compound & space group & system & measured & method & remark & maximum local spin moment [μB] \\
\hline
sodium manganese(III) oxide & No. 13 & - & NaMnO2 (C2/m): ordered moment = 2.92 μB (for Mn, neutron powder diffraction) & AM05+U & - & 3.853 \\
1T-SnSe2 & P-3m1 & In substituting for Sn, 1 in 9 & - & PBEsol0 & - & 0.063 \\
Hf12AsS20Se3 & No. 146 & - & - & DFT (PBE) & doubtful: the moment doesn't fit the electron count, so bands are partly filled on this k-mesh & 0.311 \\
ordered AlP0.75As0.25 & No. 160 & neutral vacancy on the As sublattice (VAs), supercell of 32 atoms & - & DFT (PBE) & - & 0.047 \\
Ca2FeO3Cl & No. 129 & - & ordered moment = 3.89 μB (for Fe, at 4 K, by neutron diffraction, on a powder) & r²SCAN+rVV10 & - & 3.902 \\
strontium cobalt oxide Sr2Co2O5 & No. 123 & - & SrCoO2.5 (Ima2): ordered moment = 3.12 μB (for Co, give or take 0.13, the larger of two, on the octahedral site, at 10 K, by neutron diffraction, on a powder) & WC & - & 2.182 \\
tantalum niobium oxide TaNbO5 & No. 10 & substitutional N impurity at the O site (NO) (site 6 of 6), doped with 5% nitrogen & - & DFT-LDA & doubtful & 0.243 \\
Ca16SCl31 & No. 160 & - & - & r²SCAN+D3(BJ)-ATM & - & 0.650 \\
TiCrBr3Cl3 & - & 2D form & - & DFT (PBEsol) & - & 2.868 \\
Cr2BrCl5 & - & sheet & - & PW91 & - & 3.029 \\
rutile-type manganous fluoride & - & - & ordered moment = 5.12 μB (for Mn, neutron powder diffraction) & r2SCAN meta-GGA & - & 4.216 \\
ordered Ba0.5Ca0.5RuO3 & No. 225 & - & - & HSE06 hybrid DFT & - & 1.269 \\
ordered Ge1.5Si1.5N4 & No. 6 & neutral vacancy on the Ge sublattice (VGe) (site 2 of 3), supercell of 28 atoms & - & r2SCAN meta-GGA & doubtful & 0.677 \\
Sr3CdIrO6 & R-3c & - & - & DFT-LDA & - & 0.297 \\
CoCuAl2 intermetallic & No. 123 & (110) surface plane, thickness t = 6.1 Å & - & vdW-DF-cx & doubtful & 0.178 \\
tantalum titanium oxide TaTiO4 & No. 65 & (010) surface plane, thickness t = 3.4 Å & - & vdW-DF-C09 & - & 1.012 \\
MgCoGeO4 & No. 74 & - & - & DFT (PBE) & - & 2.662 \\
Mg2SnZn3S3Se3 & No. 157 & substitutional As impurity at the Se site (AsSe), 1 of 9 replaced & - & r2SCAN meta-GGA & - & 0.150 \\
NaCrSe2 & R-3m & (11-20) surface, 7.6 Å film & - & r2SCAN meta-GGA & - & 3.247 \\
GaBP2 & No. 160 & neutral interstitial Cu (Cu_i), +1% biaxial strain in the (0001) plane (cubic {111}), 28-atom supercell & - & r2SCAN meta-GGA & - & 0.054 \\
aluminium trifluoride & No. 221 & neutral F self-interstitial (F_i), supercell of 32 atoms & - & r2SCAN meta-GGA & - & 0.732 \\
MnHgSeTe(11-20) & No. 156 & thickness t = 4.4 Å & - & DFT (PBEsol) & not the ground state & 4.152 \\
α-quartz GeO2 & P3121 & Ga substituting for Ge, 16.7% Ga & - & WC & doubtful: the result may owe much to the strain of another method's geometry & 0.342 \\
cobaltosic oxide & No. 227 & - & ordered moment = 3.25 μB (for Co, 4.2 K, Co2+ site) & DFT (PBEsol) & - & 2.176 \\
ordered CrI0.5Cl2.5 & - & 2D form & - & DFT (PBE) & - & 2.898 \\
CoNb2O6 & C2/m & - & - & DFT (PBEsol) & - & 2.425 \\
nickelous oxide & No. 166 & - & ordered moment = 1.8 μB (NaCl type, rhombohedrally distorted, for Ni) & PBE+U & - & 1.648 \\
MnVO4 & Pmn21 & (100) surface, 5.7 Å film & - & DFT (PBE) & - & 2.980 \\
Ca3MnO4 & C2/m & (010) surface, 8.3 Å film & - & DFT (PBEsol) & doubtful & 3.811 \\
R-manganese(IV) oxide(100) & - & thickness t = 13.6 Å & - & r2SCAN meta-GGA & not the ground state & 2.479 \\
CoPtNi intermetallic & No. 44 & (010) surface plane, thickness t = 5.4 Å & - & DFT (PBE) & - & 2.037 \\
manganese bismuth telluride MnBi2Te4 & No. 166 & - & ordered moment = 4.04 μB (for Mn, 10 K, neutron powder diffraction) & DFT-LDA & - & 4.083 \\